Crystal & Symmetry & Case & Theory & Theoretical energy band gap [eV] & experimental value \\
\hline
ZnGePAs & No. 160 & at p = 1 GPa & r²SCAN & 0.0 & - \\
Cr3Si-type PtNb3 & - & - & r²SCAN & 0.0 & band gap = 0 eV (A15, a metal, no gap) \\
Sr2CuZnO4 & P4/mmm & - & r²SCAN-L & 0.0 & - \\
PtS & P42/mmc & - & LDA & 0.6 & band gap = 0.64 eV (thermal gap) \\
Au2CuSn & R3m & -1.5% biaxial strain in the (10-10) plane, other dimensions held & HSE06 & 0.0 & - \\
SrCuAsF & P4/nmm & +3.38% shear strain between [100] and [001] & HSEsol & 0.0 & - \\
Cr3Si-type V3Ge & - & +2.4% shear, axes [001] and [110] & HSEsol & 0.0 & unstrained V3Ge (A15, Pm-3n): band gap = 0 eV (a metal, no gap) \\
Sr3SiCl2 & No. 71 & - & r²SCAN & 0.2 & - \\
alpha-dimagnesium tricarbide & - & - & HISS & 2.8 & - \\
GaBNAs & No. 187 & (0001)-plane biaxial strain: -2% & LDA (VWN) & 0.2 & - \\
α-AgGaO2 & R-3m & -1% uniaxial strain along [0001] & B3LYP & 2.5 & unstrained AgGaO2 (3-layer polytype, R-3m): band gap = 2.5 eV (powder, diffuse reflectance) \\
LaCo2Ga2B & P4/mmm & +2.25% shear strain between [100] and [001] & PBEsol & 0.0 & - \\